Simulation summary

Measurements on SiO2 (P3121) find a volume of 12.58 Å³/atom (diffraction).
Q: What does PBEsol give for silicon(IV) oxide (P21, monoclinic)?
A: The volume is 15.2 Å^3/atom.

Q: What does EAM (force field) give for FePd2Ni5 (I4/mmm, tetragonal)?
A: The volume is 12.1 Å^3/atom.